{"compound": "strontium ruthenium tin oxide (Sr2RuSnO6)", "space_group": "P4/mbm", "method": "LAK", "remark": "doubtful: it includes the strain energy of another functional's geometry", "relative energy vs. I4/m ordering [meV atom⁻¹]": -19.52}
{"compound": "Ruddlesden-Popper Ba2SnO4", "space_group": "I4/mmm", "system": "(001) plane strained biaxially by -1.2%", "experimental value": "unstrained Ba2SnO4 (I4/mmm): volume = 16.17 Å³/atom (diffraction)", "method": "DFT (PBE)", "volume per atom [Å3/atom]": 16.7}